Calculated properties

formula & space group & case & functional & remark & result & experimental value \\
\hline
GeC & P3m1 & -3% biaxial strain in the (0001) plane & r2SCAN & without LO-TO splitting & top zone-centre optical mode 812 cm^-1 & - \\
ZrTaSnSe6 & P3m1 & +0.5% uniaxial strain along [11-20] & r2SCAN+D3(BJ) & - & DOS near E_F (about ±0.2 eV) 0.293 states/eV per atom; E_strained − E_unstrained 0.204 meV atom⁻¹; σ_uniaxial (tensile > 0) 0.547 GPa & - \\
B2NP & P-6m2 & at 3 GPa & r2SCAN+D3(BJ) & - & effective mass of electrons 0.11 m0 & - \\
Fe2IrNi5 & I4/mmm & - & PBE & - & E_f -0.08 eV per atom & - \\
Al2O3 & P61 & - & r2SCAN & - & calculated minimum direct band gap 5.018 eV & Al2O3 (R-3c): band gap 8.8 eV \\
TiPtIr2Si4 & Pm & at 10 GPa & revPBE & - & DOS near E_F (about ±0.2 eV) 0.450 states/eV per atom & - \\
C15 NbCr2 & Fd-3m & -1% biaxial strain in the (111) plane & PBE & - & average volume per atom 13.8 Å³ per atom & unstrained NbCr2 (Fd-3m): volume 14.13 Å³/atom (diffraction) \\
fluorite-type CoSi2 & Fm-3m & -1.5% biaxial strain in the (001) plane & GFN1-xTB (tight binding) & - & average volume per atom 13.6 Å³ per atom & unstrained CoSi2 (Fm-3m): volume 12.87 Å³/atom (diffraction) \\